Computed values

CaFeNiSi2 in F222 by LDA (remark: doubtful: it includes the strain energy of another functional's geometry) → energy relative to the I-4m2 order -3.724 meV/atom
tetragonal sodium zinc aluminum selenide (NaZn2AlSe4) in I-42m by PBEsol → electron effective mass 0.14 electron masses
cubic Ba2BiTaO6 in Fm-3m by AM05 → theoretical smallest direct gap 2.542 eV; vs measured: Ba2BiTaO6 (R-3): band gap = 3.2 eV (film, 40 nm, optical absorption)
orthorhombic Pt-Cu compound Pt5Cu in Cmmm by PBEsol → volume 14.5 Å³ per atom
Ag2GeS3 in Cmc21, +2.4% biaxial strain in the (100) plane by SevenNet-l3i5 (machine-learned potential) → energy relative to the unstrained cell 4.394 meV/atom, mean in-plane stress, positive in tension 1.287 GPa
cubic cesium copper iridium chloride (Cs2CuIrCl6) in Fm-3m by r2SCAN → theoretical band gap 0.80 eV
orthorhombic scandium iron carbide (ScFeC2) in Amm2 by r2SCAN → density of states within about 0.2 eV of the Fermi level 0.481 states/eV per atom, mean Fermi velocity 2.691 10⁵ m/s, spin polarisation near the Fermi level -53.20 %, largest spin moment on one atom 1.694 μB
tetragonal tungsten iron boride (W2FeB2) in P4/mbm by SevenNet-0 (machine-learned potential) → volume 10.6 Å³ per atom
monoclinic TaVSi3C5 in Cm by r2SCAN → mean distance from the V site to its 4 nearest neighbours 1.978 Å
Rb3OsSe4 in I4/mmm by r2SCAN → magnetic moment 0.21 μB per atom
orthorhombic Co-Mo-Ir-Rh compound CoMoIrRh in Pmmm by HSE06 → formation energy 0.05 eV per atom
cubic Ir-Sn compound Ir3Sn7 in Im-3m by WC (remark: doubtful: it includes the strain energy of another functional's geometry) → formation energy -0.31 eV per atom